{"formula": "PZT 50/50", "sg": "Pmm2", "case": "external pressure of 5 GPa", "xc": "r2SCAN", "longest Zr bond length in the first coordination shell [Å]": 2.220, "volume change [%]": -3.957}
{"formula": "BaCl4Sn", "sg": "R-3m", "xc": "LDA", "conduction-band effective mass [m_e]": 0.71}
{"formula": "Mg4O7Zn3", "sg": "R-3m", "case": "+0.75% strain applied along the [0001] axis", "xc": "PBEsol", "a-axis length [Å]": 2.998, "cell parameter along the c axis [Å]": 51.55, "crystallographic density D_x [g/cm^3]": 5.034, "⟨d_NN⟩ [Å]": 2.112, "shortest bond length from O to its first coordination sphere [Å]": 2.101, "longest O bond length in the first coordination shell [Å]": 2.143}
{"formula": "c-zirconia", "experimental value": "volume = 10.99 Å³/atom (diffraction)", "xc": "r2SCAN+rVV10", "mean atomic volume [Å3/atom]": 10.9}